DFT results

Within LAK, Pt8SiGe3 (P-6m2) is found to have a density of states N(E) averaged over approximately EF ± 0.4 eV of 0.405 states/eV per atom. WMoN2 (Cc) (+1.5% biaxial (010) strain at constant perpendicular cell length) was studied in TPSS, where its density of states N(E) averaged over approximately EF ± 0.4 eV equals 0.354 states/eV per atom. Within DFT (LDA), HfZrMo2Si2 (Pmc2_1) (+1.6% biaxial (001) strain at constant perpendicular cell length) is found to have a density of states N(E) averaged over approximately EF ± 0.4 eV of 0.504 states/eV per atom. AuGaTe2 (I4/mcm) was studied in rSCAN, where its density of states N(E) averaged over approximately EF ± 0.4 eV equals 0.463 states/eV per atom. Ni3B (Pnma) (+1.2% uniaxial strain along [010]) was studied in DFT-PBEsol, where its density of states N(E) averaged over approximately EF ± 0.4 eV equals 0.881 states/eV per atom, its E_strain equals 0.903 meV per atom and its tension-positive uniaxial stress equals 2.567 GPa. BaVO2S (Pmm2) (spins antiparallel between neighbouring (010) planes) was studied in DFT-PBEsol, where its density of states N(E) averaged over approximately EF ± 0.4 eV equals 0.426 states/eV per atom, its largest local magnetic moment (spin contribution) equals 0.678 μB and its ΔE with respect to the FM-initialized state equals 19.53 meV per V atom. Within DFT-PBEsol, CoPd (P4/mmm) (spins alternating (001) planes) is found to have a density of states N(E) averaged over approximately EF ± 0.4 eV of 1.531 states/eV per atom and a largest local magnetic moment (spin contribution) of 1.963 μB. In experiments on Co0.5Pd0.5 (alloy, Fm-3m), the ordered moment is 1.97 μB (for Co, magnetic diffuse neutron scattering). Pb2Si4C3Ge3 (P3m1) (external pressure of 1 GPa) was studied in DFT-PBE, where its density of states N(E) averaged over approximately EF ± 0.4 eV equals 0.219 states/eV per atom. Within DFT (LDA), NbW2MoS8 (Pmm2) (+2% (010) biaxial strain) is found to have a density of states N(E) averaged over approximately EF ± 0.4 eV of 0.230 states/eV per atom, an E_strain of 12.16 meV per atom and a mean in-plane stress (negative in compression) of 5.489 GPa. Mn3Ni9Ga4 (P4/mmm) (+1.6% biaxial (001) strain at constant perpendicular cell length) was studied in DFT-PBE, where its density of states N(E) averaged over approximately EF ± 0.4 eV equals 0.620 states/eV per atom, its near-EF spin polarization equals -19.35 %, its largest local magnetic moment (spin contribution) equals 3.452 μB, its E_strain equals 5.905 meV per atom and its mean in-plane stress (negative in compression) equals 4.862 GPa. Within PBE+D3, Si7C4Ge3 (Cm) (uniaxially strained by +3% along [001]) is found to have a density of states N(E) averaged over approximately EF ± 0.4 eV of 0.139 states/eV per atom, an E_strain of 6.558 meV per atom and a tension-positive uniaxial stress of 5.196 GPa. CrTiTaN3 (P-3m1) was studied in WC, where its density of states N(E) averaged over approximately EF ± 0.4 eV equals 0.420 states/eV per atom, its near-EF spin polarization equals -6.26 % and its largest local magnetic moment (spin contribution) equals 2.194 μB. WMoAl10 (P312) (+1% (0001) biaxial strain) was studied in DFT-PBE, where its density of states N(E) averaged over approximately EF ± 0.4 eV equals 0.191 states/eV per atom, its E_strain equals 2.438 meV per atom and its mean in-plane stress (negative in compression) equals 2.600 GPa. WRe3O12 (Pmm2) was studied in r2SCAN+rVV10 (remark: doubtful), where its density of states N(E) averaged over approximately EF ± 0.4 eV equals 0.272 states/eV per atom. HfZr5N6 (P-6m2) (+1.5% shear strain between [0001] and [1-100]) was studied in DFT-PBEsol, where its density of states N(E) averaged over approximately EF ± 0.4 eV equals 0.261 states/eV per atom, its E_strain equals 0.984 meV per atom and its shear stress σs equals 1.855 GPa. LuMn6Sn4Ge2 (P6/mmm) was studied in DFT-PBE, where its density of states N(E) averaged over approximately EF ± 0.4 eV equals 0.553 states/eV per atom, its near-EF spin polarization equals -12.18 % and its largest local magnetic moment (spin contribution) equals 2.140 μB. O1-lithium titanium disulfide was studied in DFT-PBEsol, where its density of states N(E) averaged over approximately EF ± 0.4 eV equals 0.457 states/eV per atom. Ni6MoSi6 (P6/mmm) (+1.2% biaxial strain in the (0001) plane) was studied in DFT-PBE (remark: doubtful), where its density of states N(E) averaged over approximately EF ± 0.4 eV equals 0.431 states/eV per atom. Within WC, RbAg4In6 (P-6m2) (external pressure of 8 GPa) is found to have a density of states N(E) averaged over approximately EF ± 0.4 eV of 0.297 states/eV per atom. Within GFN1-xTB (tight binding), Si3CGe2 (Cm) (+2% biaxial (010) strain at constant perpendicular cell length) is found to have a density of states N(E) averaged over approximately EF ± 0.4 eV of 0.131 states/eV per atom, an E_strain of 10.49 meV per atom and a mean in-plane stress (negative in compression) of 4.317 GPa. B4Si (R-3m) was studied in DFT (r2SCAN), where its density of states N(E) averaged over approximately EF ± 0.4 eV equals 0.060 states/eV per atom. ZrSi (zirconium monosilicide) (Cmmm) (input geometry: Pmm2, No. 25) was studied in rSCAN, where its density of states N(E) averaged over approximately EF ± 0.4 eV equals 0.454 states/eV per atom and its relative energy vs. the Cmmm polymorph equals -0.26 meV per atom. Within DFT-PBE, PtCu5Sn6 (C2/m) (+3% biaxial strain in the (001) plane) is found to have a density of states N(E) averaged over approximately EF ± 0.4 eV of 0.344 states/eV per atom. Within DFT-PBE, Ta2Nb5VN8 (P3m1) (external pressure of 6 GPa) is found to have a density of states N(E) averaged over approximately EF ± 0.4 eV of 0.390 states/eV per atom.